r²SCAN run on AlB2-type niobium diboride (P6/mmm), Ni_{Nb}, 1/8 substitution finished: a = 3.084 angstrom, c-axis lattice parameter = 3.331 angstrom, average distance from the impurity site to the 12 nearest atoms = 2.446 angstrom, atomic volume change ΔΩ/Ω0 = -0.405 %
r²SCAN run on Rh7Sn (Fm-3m), Pb_{Sn}, 1/4 substitution finished: a = 7.734 angstrom, average distance from the impurity site to the 12 nearest atoms = 2.763 angstrom, atomic volume change ΔΩ/Ω0 = 0.611 %
r²SCAN run on BaSi2 (P6/mmm) finished: a = 4.111 angstrom, c-axis lattice parameter = 5.127 angstrom; vs expt.: a = 4.39, c = 4.83 Å (diffraction)
r²SCAN run on Ti3IrRhIn3 (P-6) finished: a = 7.317 angstrom, c-axis lattice parameter = 3.040 angstrom